Calculated properties

GAM run on Fe₂Na₂OSe₂ (No. 139), ↑↓↑↓ spin order finished: N(E) within ~0.4 eV of EF = 0.396 states/eV per atom, largest local spin magnetic moment μ_spin = 3.436 Bohr magnetons, total energy with respect to the ferromagnetically initialised state = -5.809 meV per Fe atom; vs lab value: Fe2Na2OSe2 (I4/mmm): ordered moment 3 μB (powder, for Fe, 57Fe Mössbauer hyperfine field extrapolated to 0 K)
r2SCAN+rVV10 run on WSi₂ (No. 62), under biaxial strain of +0.8% in the (001) plane finished: N(E) within ~0.4 eV of EF = 0.092 states/eV per atom